First-principles data

HSE gives a neutral chlorine-site vacancy in Fr2HCl (R-3m) (28-atom cell) a calculated widest gap near the Fermi level of 2.611 eV, a calculated gap between filled and empty levels of 0.533 eV, a net spin moment of the cell of 1 μB and a largest spin moment on one atom of 0.017 μB.
MN15 gives ordered ZnS0.25Se0.75 (Amm2) a calculated widest gap near the Fermi level of 3.737 eV and a calculated gap between filled and empty levels of 3.737 eV.
PBE0-1/3 gives neutral interstitial lithium in CsVS2O8 (P-3) (36-atom cell) (remark: doubtful) a calculated widest gap near the Fermi level of 3.076 eV.
HSE predicts that neutral interstitial hydrogen in Cs3H2Br (P-3m1) (24-atom cell) has a calculated widest gap near the Fermi level of 2.520 eV, a calculated gap between filled and empty levels of 1.006 eV, a net spin moment of the cell of 1 μB and a largest spin moment on one atom of 0.015 μB.
HSE gives a neutral Pb vacancy (site 3 of 4) in Pb4SnZnTe6 (P1) (36-atom cell) a calculated widest gap near the Fermi level of 0.957 eV and a calculated gap between filled and empty levels of 0.000 eV.
HSE predicts that neutral interstitial potassium in KCuSe (P63/mmc) (24-atom cell) has a calculated widest gap near the Fermi level of 1.131 eV and a calculated gap between filled and empty levels of 0.000 eV.
HSE predicts that gallium incorporated on the bismuth sublattice (site 2 of 2) in SrBi2O4 (C2/m) (1 in 8) has a calculated widest gap near the Fermi level of 3.889 eV and a calculated gap between filled and empty levels of 3.889 eV.
r²SCAN gives BaMgLaRuO6 (I-4) (remark: not the ground state) a calculated widest gap near the Fermi level of 0.977 eV and a calculated gap between filled and empty levels of 0.977 eV.
HSE predicts that neutral interstitial hydrogen in double perovskite LiLa2RuO6 (40-atom cell) (remark: not the ground state; doubtful) has a calculated widest gap near the Fermi level of 1.132 eV.
r²SCAN predicts that sulfur incorporated on the oxygen sublattice (site 3 of 6) in BaV3O8 (P21/m) (1 in 32) has a calculated widest gap near the Fermi level of 1.081 eV and a calculated gap between filled and empty levels of 0.854 eV.
RS-DDH gives nitrogen incorporated on the oxygen sublattice (site 3 of 3) in BaI2O6 (C2/c) (1 in 24) a calculated widest gap near the Fermi level of 3.877 eV, a calculated gap between filled and empty levels of 3.877 eV, a net spin moment of the cell of 1 μB and a largest spin moment on one atom of 0.696 μB.
B3LYP predicts that a neutral arsenic-site vacancy (site 3 of 5) in In3Al3As5Sb (P3m1) (36-atom cell) has a calculated widest gap near the Fermi level of 0.232 eV and a calculated gap between filled and empty levels of 0.000 eV.
HSE gives Y6Cu2Sn2SeS13 (P3) a calculated widest gap near the Fermi level of 2.601 eV and a calculated gap between filled and empty levels of 2.601 eV.
r²SCAN gives InGa5P2As4 (Pmm2) a calculated widest gap near the Fermi level of 1.013 eV and a calculated gap between filled and empty levels of 1.013 eV.
r2SCAN+rVV10 predicts that mercury incorporated on the cadmium sublattice (site 4 of 7) in Cd7SSe2Te4 (Cm) (1 in 14) has a calculated widest gap near the Fermi level of 0.723 eV and a calculated gap between filled and empty levels of 0.723 eV.
DD-r2SCANH predicts that a neutral As vacancy in monazite-type LaAsO4 (P21/c) (24-atom cell) has a calculated widest gap near the Fermi level of 4.781 eV, a calculated gap between filled and empty levels of 4.781 eV, a net spin moment of the cell of 1 μB and a largest spin moment on one atom of 0.395 μB.
GGA-PBEsol predicts that a neutral sodium-site vacancy in tetragonal sodium tetrahydroaluminate (60-atom cell) has a calculated widest gap near the Fermi level of 4.248 eV and a calculated gap between filled and empty levels of 0.000 eV.
HSE predicts that a neutral tellurium-site vacancy (next to 2 Hg and 2 Zn) in Hg3Zn3Se4Te2 (Cm) (36-atom cell) has a calculated widest gap near the Fermi level of 1.529 eV and a calculated gap between filled and empty levels of 1.529 eV.
DSH predicts that Si substituting for C in SrMgC2O6 (R-3) (1 in 8) has a calculated widest gap near the Fermi level of 9.190 eV and a calculated gap between filled and empty levels of 9.190 eV.
LAK predicts that a neutral titanium-site vacancy in MnB2TiO6 (R-3) (40-atom cell) has a calculated widest gap near the Fermi level of 0.996 eV and a calculated gap between filled and empty levels of 0.000 eV.
HSE gives lead incorporated on the silver sublattice in AgHg2AlTe4 (I-42m) (1 in 4) a calculated widest gap near the Fermi level of 0.312 eV and a calculated gap between filled and empty levels of 0.000 eV.
RS-DDH gives sulfur incorporated on the oxygen sublattice (site 2 of 3) in AgInSe2O8 (C2/m) (1 in 32) a calculated widest gap near the Fermi level of 4.351 eV and a calculated gap between filled and empty levels of 4.351 eV.
HSE gives a neutral cesium-site vacancy (site 4 of 4) in Cs4FeO3 (P-1) (32-atom cell) a calculated widest gap near the Fermi level of 1.698 eV, a calculated gap between filled and empty levels of 1.698 eV, a net spin moment of the cell of 15 μB and a largest spin moment on one atom of 3.568 μB.
TPSSh predicts that chalcopyrite CGSe (I-42d) has a calculated widest gap near the Fermi level of 0.982 eV and a calculated gap between filled and empty levels of 0.982 eV. In the lab, it shows a band gap of 1.68 eV (chalcopyrite).
HISS gives phosphorus incorporated on the oxygen sublattice (site 2 of 3) in clinopyroxene magnesium metagermanate (C2/c) (1 in 24) a calculated widest gap near the Fermi level of 2.429 eV, a calculated gap between filled and empty levels of 2.429 eV, a net spin moment of the cell of 1 μB and a largest spin moment on one atom of 0.401 μB. Experiment gives undoped MgGeO3 (Pbca) an optical gap of 5.68 eV (polycrystal, 295 K, diffuse reflectance).
r²SCAN predicts that Lu substituting for Y (6-fold site) in Y3CuO6 (P-1) (1 in 9) has a calculated widest gap near the Fermi level of 3.106 eV and a calculated gap between filled and empty levels of 0.968 eV.
HSE predicts that nitrogen incorporated on the oxygen sublattice (site 2 of 4) in Ti3SnO8 (P2) (1 in 32) has a calculated widest gap near the Fermi level of 2.598 eV, a calculated gap between filled and empty levels of 2.598 eV, a net spin moment of the cell of 1 μB and a largest spin moment on one atom of 0.682 μB.
HSE06+D3(BJ) predicts that CdHg2S3 (C2) has a calculated widest gap near the Fermi level of 2.219 eV and a calculated gap between filled and empty levels of 2.219 eV.
HSE gives a neutral gallium-site vacancy (site 5 of 6) in InGa6P7 (R3m) (42-atom cell) a calculated widest gap near the Fermi level of 1.077 eV and a calculated gap between filled and empty levels of 0.000 eV.
HISS+SOC predicts that stannite-type Cu2HgSnTe4 has a calculated widest gap near the Fermi level of 0.536 eV and a calculated gap between filled and empty levels of 0.536 eV.
HSE gives La2PtN2 (I4/mmm) a calculated widest gap near the Fermi level of 0.248 eV and a calculated gap between filled and empty levels of 0.248 eV.
vdW-DF3-opt2 predicts that copper incorporated on the beryllium sublattice in BeCd2SeTe2 (I-4m2) (1 in 5) has a calculated widest gap near the Fermi level of 0.752 eV and a calculated gap between filled and empty levels of 0.000 eV.